DFT results

compound	symmetry	system	functional	remark	result	lab value
wurtzite BeO	P63mc	-	r2SCAN, harmonic	without LO-TO splitting	top optical phonon 897 cm-1	highest zone-centre phonon 1097 cm⁻¹ (bromellite, Raman)
Ni2Mo3O8	P63mc	-	HSE06+D3	D3 may have made this false; in its own antiferromagnetic order	net moment 0.00 μB/atom	-
NbNi3	Pmmn	-	LAK	-	volume 12.6 Å³/atom	volume 12.32 Å³/atom (diffraction)
Tm2CdS4 thiospinel	-	based on the r2SCAN crystal structure	DD-r2SCANH	4f levels left out	calculated band gap 2.69 eV	band gap 2.4 eV (spinel)
monoclinic WO2	P21/c	-	revPBE+D3	-	net moment 0.00 μB/atom	-
tetragonal barium copper sulfide fluoride	P4/nmm, tetragonal	-	rVV10	-	lattice constant a 4.137 Å; lattice constant c 9.076 Å	a = 4.123, c = 9.033 Å
Mg10Si3O14(OH)4	Pnn2	-	PET-OMAD, Reuss's bound at 300 K, on a structure that the potential relaxed and DFT didn't	-	bulk modulus 135 GPa	Mg10Si3O14(OH)4 (superhydrous phase B, Pnnm): bulk modulus 132 GPa (isothermal, P-V-T fit with K' fixed at 5.8, Au pressure scale, in situ X-ray diffraction)
Heusler Ru2HfSn	-	-	SCAN	-	lattice constant a 6.373 Å	-
tetragonal iron trigallide	P42/mnm, tetragonal	based on the r2SCAN crystal structure	PBE0	-	calculated band gap 1.61 eV	-
rhombohedral trirhenium nonachloride	R-3m, rhombohedral	-	MS2	it relaxed far from the starting structure	volume 28.7 Å³/atom	volume 26.13 Å³/atom (diffraction)
δ-niobium(III) nitride	-	-	revTPSS	-	elastic constant C33 732 GPa; elastic constant C44 73.0 GPa; elastic constant C66 73.0 GPa	C44 117 GPa (295 K, neutron scattering)
L12 ThRh3	-	-	r2SCAN-L	-	energy of formation -0.71 eV/atom	formation enthalpy -241 kJ/mol (high-temperature direct synthesis calorimetry)
γ-CuI	F-43m	on the r2SCAN+rVV10 structure	HSE06 with spin-orbit coupling	-	calculated band gap 2.49 eV	band gap 3.0 eV (approximate)
hexagonal Mn2Mo3O8	P63mc, hexagonal	-	PBE0	-	net moment 0.00 μB/atom	-
bytízite (Cu3SbSe3)	-	-	PBE	-	volume 21.4 Å³/atom	volume 20.70 Å³/atom (diffraction)
monoclinic K2Sn2S5	C2/c, monoclinic	structure from r2SCAN with the rVV10 vdW correction	r2SCAN0	-	calculated band gap 3.30 eV	band gap 2.36 eV (monoclinic)